Simulation summary

* ordered Hf0.5Zr0.5W2 (F-43m, No. 216): SevenNet-l3i5 (machine-learned potential) enthalpy of formation -0.18 eV per atom
* rubidium silver chloride (Rb2AgCl) (Cmcm, No. 63): SevenNet-0 (machine-learned potential) V/N 43.3 Å^3/atom
* PtVSe2Te2 (Cm, No. 8), 120° spiral spin structure: rVV10 average nearest-neighbor distance 2.555 angstrom
* VCu3Se2Te2 (R3m, No. 160): MACE-MPA-0 (machine-learned potential) B0 28 GPa
* IrNi11 intermetallic (P-62m, No. 189): BEEF-vdW V/N 11.5 Å^3/atom
* NaLiTa2S4 (P-3m1): r²SCAN+D3(BJ) V/N 16.3 Å^3/atom
* RuP (Pnma), at 12 GPa: DFT (PBEsol) DOS near EF (about ±0.2 eV) 0.482 states/eV per atom
* Hg4MgSSe4 (R3m, No. 160): PET-OMat-S (machine-learned potential) elastic stiffness constant C44 12.71 GPa, Hill-averaged Poisson ratio 0.347, polycrystalline longitudinal elastic wave velocity vl 3.062 km s⁻¹, polycrystalline shear wave velocity 1.483 km s⁻¹, elastic Debye temperature θD 161.1 K
* sodium fluoride (NaF5) (I4_1/amd, No. 141), at a pressure of 20 GPa: GW (G₀W₀@r²SCAN) strong optical absorption onset E_onset at 10 μm⁻¹ 2.024 eV, optical reflectivity at a wavelength of 589 nm 63.53 %, index of refraction at 589 nm 8.598, extinction coefficient at 589 nm 1.475, index of refraction at 193 nm 0.206, extinction coefficient at 193 nm 0.888
* C18H10Cl2O2S2 (P-1, No. 2), at a pressure of 2 GPa: r²SCAN+D3(BJ) V/N 9.9 Å^3/atom [lab value: C18H10Cl2O2S2 (P-1) at ambient pressure: volume 11.20 Å³/atom (130 K, diffraction)]
* ordered Si1.5Ge0.5C (C222, No. 21), at a pressure of 9 GPa: r2SCAN meta-GGA V/N 12.6 Å^3/atom
* manganese rhodium antimonide (Mn2Rh3Sb) (P-3m1, No. 164), under biaxial strain of +3% in the (0001) plane: HSE06 hybrid DFT calculated band-gap energy 0.00 eV